Simulation summary

| Crystal | Space group | System | Functional | Remark | Calculated bandgap energy [eV] | lab value |
|---|---|---|---|---|---|---|
| PbCsCl2Br perovskite | P4/mmm | - | HSE06@PBE | - | 2.17 | PbCsCl2Br (alloy, Pnma): band gap 2.88 eV |
| elemental silicon | - | 2D sheet | HSE06 | - | 0.00 | - |
| rutile tin(IV) oxide | - | (0 0 1) surface plane, film 8.0 angstroms in thickness | PBE0@PBE | - | 2.89 | bulk SnO2 (rutile, P42/mnm): band gap 3.7 eV (0 K) |
| Al4P2AsSb | Cm | (010) surface, 8.1 Å film | r2SCAN+rVV10 | - | 1.38 | - |
| AgThPO | - | film, in (100) orientation,, roughly 8 angstroms thick, using the ordered phase's crystallographic axes, outermost thorium atoms replaced by zirconium | HSE06 | - | 0.67 | - |
| MgNSe3 | R-3 | sheet, 1 layer | LDA | doubtful: the gap is so narrow that the bands may be crossed or inverted | 0.09 | - |
| GaInP2 | P3m1 | (11-20) surface plane, film 6.1 angstroms in thickness | PBE | - | 1.12 | GaInP2 (phase not stated): band gap 1.83 eV (p-type layer in tandem cell) |
| AsN | Cmc21 | sheet, 2 layers | HSE06@PBE | - | 2.39 | - |